Computed values

Be2CoMn (space group Fm-3m) by LDA (remark: doubtful) → lowest ω_opt(Γ) (< 0 if imaginary) 258.5 1/cm
ThSi2 (space group I41/amd) by r²SCAN → formation energy from the elements -0.6 eV/atom [experimental value: formation enthalpy -166.8 kJ/mol (298 K, direct synthesis calorimetry)]
ordered W0.5Mo0.5N (space group P3m1), biaxially strained by +2% in the (0001) plane by GGA-PBE (remark: doubtful) → strain energy 14.54 meV/atom
wurtzite InP, +1.5% [0001] uniaxial strain by r²SCAN → calculated Eg 1.0 eV [experimental value: InP (P63mc): band gap 1.42 eV (nanostructure, 300 K, photoluminescence)]
Cu2GaInO4 (space group P-6m2), -0.75% [0001] uniaxial strain by GGA-PBE → strain energy 0.667 meV/atom, uniaxial stress σ (positive in tension) -2.217 GPa
O4SiTi (space group F-43m) by MACE-MPA-0+D3(BJ) (machine-learned potential) → G_VRH 25.99 GPa, Hill Young's modulus EH 72.10 GPa, C11 127.8 GPa, C12 95.69 GPa, C44 35.92 GPa, νH 0.387
Al4Ni3 (space group C2/m) by LDA → DOS near EF (about ±0.2 eV) 0.480 states/eV per atom
AuIn2Sb2 (space group P-3m1) by SevenNet-l3i5 (machine-learned potential) → V/N 26 Å3/atom